{"formula": "Ge2H6BrCl", "sg": "Cm", "xc": "HSE", "computed band gap [eV]": 5.6}
{"formula": "double perovskite strontium chromium rhenium oxide", "sg": "I4/m", "xc": "r2SCAN+U", "computed band gap [eV]": 0.0, "observed": "Sr2CrReO6 (Fm-3m): band gap 0.21 eV (film, optical absorption and electrical transport)"}
{"formula": "aluminum oxychloride", "sg": "Pmmn", "xc": "HSE06+D3", "computed band gap [eV]": 7.6}
{"formula": "BiSrNa", "sg": "P-62m", "xc": "HSE", "computed band gap [eV]": 0.8}
{"formula": "Ir2KB", "sg": "P4/mmm", "xc": "r²SCAN", "computed band gap [eV]": 0.0}
{"formula": "CsBS2", "sg": "Immm", "xc": "HSE", "computed band gap [eV]": 3.6}
{"formula": "Rb2TeBr2Cl4", "sg": "I4/m", "xc": "HSEsol", "computed band gap [eV]": 3.0}
{"formula": "lead hexaselenohypodiphosphate", "sg": "P-31c", "xc": "r2SCAN+rVV10", "computed band gap [eV]": 1.2, "observed": "Pb2P2Se6 (P21/c): band gap 1.88 eV"}
{"formula": "AlAgAsCl7", "sg": "P6_3mc", "xc": "HSE", "computed band gap [eV]": 4.0}
{"formula": "B3 calcium telluride", "xc": "r²SCAN", "computed band gap [eV]": 3.4, "observed": "CaTe (Fm-3m): optical gap 4.1 eV"}
{"formula": "ZnMg2N2", "sg": "C2/c", "xc": "HSE", "computed band gap [eV]": 2.1}
{"formula": "Pt3Na6H10", "sg": "Fmmm", "xc": "r²SCAN", "computed band gap [eV]": 0.8}